ScNi4Ga (F-43m) by SevenNet-0 (machine-learned potential) => lowest optical phonon at the zone centre (negative if imaginary) 67.38 cm⁻¹
MgCN2 (R-3m) by PET-MAD-S 1.6 (machine-learned potential) => mean lattice thermal conductivity at 300 K 24.95 W/(m K), lattice thermal conductivity across the c axis at 300 K 23.17 W/(m K), lattice thermal conductivity along the c axis at 300 K 28.51 W/(m K), mean lattice thermal conductivity at 300 K with a single isotope of each element 25.92 W/(m K)
C4 Ge1 Sn5 (Cm) by PET-OMAD-S (machine-learned potential) => shear modulus (Hill average) 61.00 GPa, Young's modulus (Hill average) 153.3 GPa, Poisson's ratio (Hill average) 0.256, Vickers hardness (empirical estimate) 9.211 GPa, longitudinal speed of sound in a polycrystal 5.298 km/s, transverse speed of sound in a polycrystal 3.032 km/s
HZO (P-4m2) by GGA-PBEsol => calculated smallest direct gap 4.322 eV
Ba2Ga4Te3Se5 (Pm) by HISS => elastic Debye temperature 187.1 K
Eu3 La1 Po4 (Pm-3m) by r²SCAN => formation energy -1.65 eV per atom
Hg2 Mg1 S4 Zn1 (Cm) by HSE06 => volume 23.6 Å³ per atom
Cd5 Se5 Sn1 Te1 (P3m1), in the SnGe5Se5Te lattice by r²SCAN => mean distance to the nearest neighbour 2.898 Å, mean distance from the Cd site to its first shell of neighbours 2.909 Å
Ca1 Cu1 In2 (Cmcm) by GGA-PBEsol => volume 21.5 Å³ per atom; vs experiment: volume = 22.09 Å³/atom (diffraction)
Al1 As1 In3 P1 Sb2 (Cm) by MACE-MPA-0 (machine-learned potential) => shear modulus (Hill average) 21.61 GPa, Young's modulus (Hill average) 56.87 GPa, highest zone-centre vibration of the computed cell 371.9 cm⁻¹, energy of mixing from In4PAsSb2 and Al4PAsSb2 in the I-42m structure -2.624 meV/atom, Poisson's ratio (Hill average) 0.316, Vickers hardness (empirical estimate) 3.263 GPa
C2 Ge7 Sn1 (I-4m2), +2% (100) biaxial strain by LDA => energy relative to the unstrained cell 7.658 meV/atom, mean in-plane stress, positive in tension 3.391 GPa
Ga2NAs (R3m), at 6 GPa by r²SCAN => resistivity from phonons at 300 K (in the basal plane) 36.94 μΩ cm, resistivity from phonons at 300 K (along c) 70.75 μΩ cm, electron-phonon coupling constant λ 0.231, electrons' mean free path at 300 K 15.09 nm
CdN6 (C2) by HISS+SOC => calculated band gap 4.76 eV
C3 Mo1 Ta1 W1 (R3) by PET-OMAD-S (machine-learned potential) => shear modulus (Hill average) 205.5 GPa, Young's modulus (Hill average) 508.5 GPa, elastic constant C11 557.3 GPa, elastic constant C12 169.5 GPa, elastic constant C13 181.0 GPa, elastic constant C33 751.9 GPa
half-Heusler HfPtGe, +3.6% strain along the [001] axis, no transverse cell relaxation by GGA-PBEsol (remark: without LO-TO splitting) => highest zone-center phonon 175 cm⁻¹
As1 Bi1 Ca1 Mg1 Sr1 (Cmc21) by GGA-PBEsol (remark: without LO-TO splitting) => highest zone-center phonon 262 cm⁻¹